B4La (P4/mbm) / PBEsol / cell length a: 7.265 Å / lattice constant c: 4.152 Å; vs expt.: a = 7.32, c = 4.181 Å (tetragonal)
vacancy-ordered double perovskite Cs2I6Te, on the r2SCAN+rVV10 structure / HSE06 with spin-orbit coupling / calculated E_gap: 1.6 eV; vs expt.: optical gap = 1.52 eV (optical)
BaLa2O5Zn (I4/mcm) / BLYP / calculated smallest direct gap: 3.51 eV
Ba2GdInSe5 (Cmc2_1) / vdW-DF3-opt2 / Gd spin moment: 6.88 μB
rocksalt MgO / MS2 / formation energy: -2.8 eV/atom; vs expt.: formation enthalpy = -601.6 kJ/mol, or -3.118 eV/atom (298 K, microcrystal)
rutile F2Ni / PBE+D3 (remark: D3 may have made this false) / aggregate shear modulus: 39.0 GPa / polycrystalline elastic modulus E: 105 GPa / isotropic Poisson's ratio: 0.347 / elastic constant C11: 133 GPa / elastic constant C12: 108 GPa / elastic constant C13: 88.4 GPa; vs expt.: shear modulus = 45.9 GPa, Poisson's ratio = 0.331 (rutile, 300 K, Hill average from single-crystal elastic constants, ultrasonic pulse), C11 = 145 GPa (300 K, ultrasonic pulse superposition), C12 = 110.4 GPa (300 K, ultrasonic pulse superposition), C13 = 90.9 GPa (300 K, ultrasonic pulse superposition)
rhombohedral Bi2Te3 / rVV10 / elastic constant C33: 37.2 GPa / elastic constant C44: 22.4 GPa / elastic constant C66: 23.3 GPa; vs expt.: C33 = 47.7 GPa (280 K, ultrasound), C44 = 25 GPa (Brillouin scattering near the c axis), C66 = 23.35 GPa (single crystal, 300 K, sound velocity)
LaOs4Sb12 (Im-3) / r2SCAN+rVV10 / P-wave velocity: 4.54 km s⁻¹ / vT: 2.56 km s⁻¹ / Debye temperature TD: 292 K; vs expt.: Debye temperature = 270 K (single crystal, calorimetric, relaxation calorimetry)
dolomite C2CaMgO6 (R-3) / B3LYP / incompressibility: 92 GPa; vs expt.: bulk modulus = 94.9 GPa (dolomite, isotropic polycrystal average)
zircon-type DyO4V / LAK / formation energy: -3.3 eV/atom
B4O7Sr (Pmn2_1) / MS2 / formation energy: -2.7 eV/atom; vs expt.: formation enthalpy = -3332.6 kJ/mol, or -2.8783 eV/atom (orthorhombic, 298 K)
Cu3SbSe3 (Pnma) / r2SCANh / calculated E_gap: 1.4 eV; vs expt.: optical gap = 0.95 eV (roughly, from a Tauc plot for an indirect gap, at room temperature, by optical absorption, on a powder)